Benchmark for PuOBr (P4/nmm)

Volume: calculated: r2SCAN+U 22 Å³/atom; r2SCAN+rVV10 19.99 Å³/atom; r²SCAN 21.97 Å³/atom; GGA-PBEsol 20 Å³/atom | experiment: 20.41 Å³/atom (diffraction)
Density: calculated: GGA-PBEsol 9.408 g/cm³; r2SCAN+rVV10 9.41 g/cm³; r2SCAN+U 8.56 g/cm³; r²SCAN 8.57 g/cm³ | experiment: 9.07 g/cm³ (tetragonal, 293 K); 9.08 g/cm³ (tetragonal)
Lattice constant c: calculated: GGA-PBEsol 7.926 Å | experiment: 7.56 Å (PbFCl type)
Lattice constant a: calculated: GGA-PBEsol 3.891 Å | experiment: 4.022 Å (diffraction); 4.014 Å; 4.01 Å (PbFCl type)
Formation energy: calculated: r²SCAN -2.924 eV/atom; GGA-PBEsol -2.685 eV/atom; r2SCAN+rVV10 -2.927 eV/atom; r2SCAN+U -2.987 eV/atom | experiment: -206.4 kcal/mol, or -2.983 eV/atom (formation enthalpy, 298 K); -212.4 kcal/mol, or -3.0702 eV/atom (formation enthalpy, 298 K)